Simulation summary

Task: estimate the r²SCAN result for Y-site Ta in AlB2-type yttrium diboride (1 in 8).
Answer: density of states within about 0.4 eV of the Fermi level 0.238 states/eV per atom

Task: estimate the vdW-DF3-opt2 result for Ge2TeSe2S4 in C2/m, #12 (remark: doubtful: it includes the strain energy of another functional's geometry).
Answer: energy of mixing from Ge2TeSe6 and Ge2TeS6 in the C2/m structure 17.68 meV/atom

Q: What does PET-OMat-S (machine-learned potential) give for the NbFeGe (001) surface in Pnma, #62 (10.5 Å film)?
A: The surface energy is 2.34 J/m².

Q: What does GGA-PBEsol give for a neutral vacant Se site (site 5 of 8) in ordered Hg0.125Zn0.875Se in Pm, #6 (32-atom cell, from the pure elements)?
A: The defect formation energy is 2.21 eV.

Q: What does OFR2 give for B-site Ge in Ag2B2MnO6 in R-3, #148 (1 in 8)?
A: The computed widest gap near the Fermi level is 0.811 eV and the computed gap between filled and empty levels is 0.811 eV.

Q: What does LDA give for a 2D form of As2Se3 (arsenic triselenide)?
A: The ionization potential is 5.36 eV.

Q: What does GGA-PBEsol give for the LiZrPtGa (110) surface in F-43m, #216 (8.9 Å film)?
A: The work function is 3.24 eV.

Q: What does GGA-PBEsol give for Ge-site In in LuCo2Ge2 in I4/mmm, #139 (1 in 10)?
A: The density of states within about 0.4 eV of the Fermi level is 0.647 states/eV per atom.

Q: What does r2SCAN+D3(BJ) give for a 2D form of Bi3SbS2Te4 in Pm, #6 (1 layer)?
A: The energy of formation is -0.22 eV per atom.

Task: estimate the GGA-PBEsol result for the MgSc2N (10-10) surface in P6_3/mmc, #194 (13.9 Å film).
Answer: density of states within about 0.2 eV of the Fermi level 0.951 states/eV per atom

Task: estimate the vdW-DF result for the (010) surface of MgHgS2 in Pmc21 (14.0 Å film).
Answer: electron affinity 4.25 eV

Q: What does r²SCAN give for a neutral Nb vacancy in NbW4Mo5 in P4/mmm (40-atom cell, from the pure elements)?
A: The defect formation energy is 4.48 eV.

Q: What does GGA-PBEsol give for Zr4AuGe in P4/mcc, #124?
A: The density of states within about 0.4 eV of the Fermi level is 0.960 states/eV per atom.

Q: What does optB88-vdW give for Co2PtAl4 in C2/m?
A: The density of states within about 0.4 eV of the Fermi level is 0.412 states/eV per atom.

Q: What does GGA-PBEsol give for ScNi2Al2 in P4/nmm?
A: The energy of formation is -0.52 eV per atom.

Q: What does HISS+SOC give for the (100) surface of LuBiO3 in Pnma (12.2 Å film)?
A: The computed band gap is 3.59 eV.

Task: estimate the MS-PBEl result for UIrSi3 in I4mm, #107.
Answer: net moment 0.47 μB per atom
When it is measured, the saturation moment per atom is 0.132 μB (single crystal, in a saturating field, along c, 2 K, magnetisation).

Q: What does HSE give for Ga-site Li (site 1 of 3) in Zr3Ga5 in Cmcm, #63 (1 in 20)?
A: The substitution energy is 0.69 eV.

Task: estimate the HSEsol result for the Pd3Cu2 (110) surface in P4/mmm, #123 (7.7 Å film).
Answer: computed band gap 0.00 eV

Q: What does r²SCAN give for a neutral Sc-on-Se antisite (site 1 of 3) in Sc5TeSe5 in P-1 (33-atom cell, from the pure elements)?
A: The defect formation energy is 3.45 eV.

Task: estimate the r2SCAN+SOC result for Y-site La (17-fold site) in Y3Ag3Ga8 in C2/m, #12 (1 in 6).
Answer: density of states within about 0.4 eV of the Fermi level 0.265 states/eV per atom

Q: What does GGA-PBEsol give for PtAu3 in R-3m, #166?
A: The volume is 16.4 Å³ per atom.

Q: What does LDA give for the Y3Ru2Zn (110) surface in P4/mmm, #123 (7.2 Å film)?
A: The work function is 3.37 eV.

Task: estimate the r2SCAN+D3(BJ)-ATM result for a neutral Ga-on-In antisite (site 1 of 4) in In4Ga2Se5S in P3m1, #156 (36-atom cell, from the pure elements) (remark: doubtful: it includes the strain energy of another functional's geometry).
Answer: defect formation energy -0.04 eV